Simulation summary

PbMgCSe (11-20) surface [R3m], 5.9 Å slab
functional: DFT-PBE
remark: doubtful: the cells may differ in a second way, such as a distortion that only some of them made, so their differences needn't come from the stated change
calculated smallest direct gap: 0.577 eV

PtGa, (001) film, about 8 Å thick, with Al for the outermost Pt
functional: DFT-PBE
density of states within about 0.2 eV of the Fermi level: 0.303 states/eV per atom

Zn<sub>2</sub>Mg<sub>2</sub>S<sub>3</sub>Se [P3m1], neutral Mg self-interstitial (Mg<sub>i</sub>), 32-atom simulation cell
functional: DFT-PBEsol
largest shift of a host atom: 2.838 Å

TaFePbSnO<sub>6</sub> [F-43m]
functional: DFT-PBE
remark: not the ground state
largest spin moment on one atom: 3.983 μB
density of states within about 0.4 eV of the Fermi level: 0.175 states/eV per atom
spin polarisation near the Fermi level: -5.16 %

RuRh [R-3m], (11-20) surface, 6.7 Å film
functional: DFT-PBE
surface energy: 2.65 J/m2

NiPt3GeSi3 [Pm]
functional: DFT-PBEsol
remark: doubtful: it includes the strain energy of another functional's geometry
energy of mixing from Ni4GeSi3 and Pt4GeSi3 in the Pm structure: 2.884 meV/atom

ordered GeS<sub>0.5</sub>Se<sub>0.5</sub> [P2<sub>1</sub>/m]
functional: HSE06@PBE
calculated smallest direct gap: 1.613 eV
experiment: GeS0.5Se0.5 (alloy, Pnma): smallest direct gap = 1.38 eV (polarised absorption and photoreflectance)

SnGeS3Se [C2/m], neutral S-on-Ge antisite, 24-atom cell
functional: DFT (LDA)
mean outward shift of the defect site's first shell of neighbours: 0.003 Å
largest shift of a host atom: 0.044 Å

L11 CuNi (10-10) surface, 5.0 Å slab
functional: DFT-PBEsol
mean distance to the nearest neighbour: 2.402 Å
distance between the film's outermost nuclei: 4.192 Å
shortest distance between two atoms: 2.350 Å

Ni-Al compound Ni<sub>2</sub>Al<sub>5</sub> [P6<sub>3</sub>/mmc], neutral Al vacancy defect (Vac<sub>Al</sub>) (next to 8 Al and 3 Ni), 28-atom cell, Al-rich growth conditions
functional: PET-OMat-S (machine-learned potential)
formation energy: 0.74 eV

ordered Ga<sub>0.5</sub>Al<sub>0.5</sub>P [R3m], neutral antisite Al on the P sublattice (Al<sub>P</sub>) (next to 1 Al and 3 Ga), 28-atom supercell, referenced to the pure elements
functional: SevenNet-l3i5 (machine-learned potential)
formation energy: 2.30 eV

hafnium zirconium sulfide (Hf<sub>2</sub>ZrS<sub>6</sub>) [P-3m1], As atom occupying a S lattice site (As<sub>S</sub>) (site 1 of 3), 1 in every 24 substituted
functional: vdW-DF-C09
remark: doubtful: the moment doesn't fit the electron count, so bands are partly filled on this k-mesh
calculated gap between filled and empty levels: 0.000 eV